Computed values

Within r²SCAN, the ytterbium silicide YbSi [Cmcm] (uniaxial [100] strain of -0.8%) is found to have a DOS within ~0.2 eV of E_F of 0.329 states/eV per atom, an average Fermi velocity of 3.937 10⁵ m/s, a strain-induced change in total energy of 0.452 meV/atom and a uniaxial tensile stress (negative in compression) of -0.725 GPa.
Fe3Co5 [Pmm2] was studied in MACE-MPA-0 (machine-learned potential), where its lowest Γ-point phonon frequency excluding acoustic modes (imaginary reported as negative) equals 74.45 cm^-1.
Within PBE+U, the strontium palladium chromium oxide Sr₃PdCrO₆ [C2/c] is found to have a unit-cell parameter a of 9.441 Å, a length of lattice vector b of 9.796 Å, a c-axis lattice parameter of 6.793 Å and a cell angle beta (conventional cell) of 92.00 degrees.
Within GGA-PBEsol, LiNbS2 [P-6m2] is found to have a unit-cell parameter a of 3.287 Å, a c-axis lattice parameter of 26.68 Å, a density ρ of 4.363 g cm⁻³, an average nearest-neighbor distance of 2.464 Å, a shortest bond length from Nb to its first coordination sphere of 2.466 Å and a distance from niobium to the furthest atom in its first coordination sphere of 2.531 Å.
Within GFN1-xTB (tight binding), InGa3Al2P2As4 [P1] (-1% uniaxial strain along [100]) is found to have a strain-induced change in total energy of 0.601 meV/atom and a uniaxial tensile stress (negative in compression) of -0.827 GPa.
the vanadium manganese aluminum boride VMnAl₂B₂ [Amm2] was studied in r²SCAN, where its net magnetic moment μ equals 0.22 μB per atom.
Within GGA-PBEsol, Cd₂SSe [P6̄m2] (remark: doubtful: the gap is so narrow that the bands may be crossed or inverted) is found to have a computed band gap of 0.08 eV.
Within GGA-PBEsol, the calcium palladium germanide CaPd₂Ge₂ [I4/mmm] is found to have a unit-cell parameter a of 4.277 Å, a c-axis lattice parameter of 10.07 Å, a density ρ of 7.178 g cm⁻³ and an average nearest-neighbor distance of 2.644 Å. Experimentally, CaPd2Ge2 (I4/mmm) has a = 4.322, c = 9.967 Å (ThCr2Si2-type tetragonal, 300 K, powder XRD).
ZrTiSiGe [Pmm2] was studied in PET-OMat-S (machine-learned potential) (remark: without LO-TO splitting), where its highest phonon wavenumber at q = 0 (without LO–TO splitting) equals 355 cm^-1.
the zinc cadmium indium selenide ZnCdIn₄Se₈ [C2] was studied in GGA-PBE (remark: doubtful), where its m_h* (harmonic average over directions) equals 0.259 mₑ.
galena (PbS) [Fm-3m] was studied in GGA-PBEsol, where its V/N equals 26.1 Å³/atom. In the lab, PbS (Fm-3m) shows a volume of 25.86 Å³/atom (120 K, diffraction).
Within LDA, Sn3PtS8 [P-3m1] (on the lattice of Sn3PtSe8) (remark: doubtful: the gap is so narrow that the bands may be crossed or inverted) is found to have a computed smallest valence-to-conduction band gap at the same k-point of 0.790 eV.
Within GGA-PBEsol, Li₃Ag₃PAs [P3m1] is found to have a DOS within ~0.2 eV of E_F of 0.050 states/eV per atom.
Within GGA-PBE, the nickel zirconium titanium oxide Ni₂ZrTiO₆ [R3] is found to have a formation enthalpy of -2.16 eV per atom.
Within GGA-PBEsol, In2AlP2As [Imm2] (-3% uniaxial strain along [010], other dimensions held) is found to have an average nearest-neighbor distance of 2.413 Å, a shortest bond length from As to its first coordination sphere of 2.454 Å and a distance from arsenic to the furthest atom in its first coordination sphere of 2.600 Å.
Within SevenNet-l3i5 (machine-learned potential), PdNiCu2Sn4 [P-3m1] is found to have a V/N of 19.0 Å³/atom.
NbWS4 [P-6m2] (+1.5% biaxial strain in the (0001) plane) was studied in PBE+D3(BJ), where its unit-cell parameter a equals 3.272 Å, its c-axis lattice parameter equals 11.95 Å, its density ρ equals 6.069 g cm⁻³, its average nearest-neighbor distance equals 2.445 Å, its shortest bond length from Nb to its first coordination sphere equals 2.459 Å and its distance from niobium to the furthest atom in its first coordination sphere equals 2.459 Å.
Within rSCAN, the Au-In compound AuIn [R3̄m] is found to have a DOS within ~0.2 eV of E_F of 0.333 states/eV per atom and an average Fermi velocity of 13.53 10⁵ m/s.
Within PET-OMAD-S (machine-learned potential), the tungsten molybdenum nitride WMoN₂ [Pnnm] (remark: doubtful: the cells may differ in a second way, such as a distortion that only some of them made, so their differences needn't come from the stated change) is found to have a V/N of 9.9 Å³/atom.
Within PBE+D3(BJ), PtSSe [P3m1] is found to have a formation enthalpy of -0.38 eV per atom.
Within GGA-PBE, the gallium aluminum phosphide Ga₃AlP₄ [R3m] ((0001) biaxial strain, ε = +2.4%) is found to have a unit-cell parameter a of 3.986 Å, a c-axis lattice parameter of 75.49 Å, a density ρ of 3.453 g cm⁻³, an average nearest-neighbor distance of 2.387 Å, a shortest bond length from Ga to its first coordination sphere of 2.385 Å and a distance from gallium to the furthest atom in its first coordination sphere of 2.426 Å.
Within GGA-PBEsol, the Ti-Co compound TiCo [Pm3̄m] (under biaxial strain of -4.5% in the (001) plane, other dimensions fixed) (remark: not the ground state) is found to have a DOS within ~0.2 eV of E_F of 1.174 states/eV per atom, an average Fermi velocity of 3.376 10⁵ m/s, a strain-induced change in total energy of 65.91 meV/atom and an avg. in-plane stress (+ = tension) of -20.41 GPa.
Within GGA-PBEsol, MgAl2Ge2 [P-3m1] is found to have a density ρ of 3.808 g cm⁻³, an average nearest-neighbor distance of 2.588 Å, a unit-cell parameter a of 4.095 Å, a c-axis lattice parameter of 6.712 Å and an average Mg-site bond length (6 nearest neighbors) of 2.851 Å. Experimentally, it has a = 4.117, c = 6.787 Å (X-ray powder diffraction).
NaLiAg₂In₄S₈ [C2] ((001) biaxial strain, ε = +3%) was studied in PBEsol+D3(BJ) (remark: doubtful: it includes the strain energy of another functional's geometry), where its strain-induced change in total energy equals 14.00 meV/atom.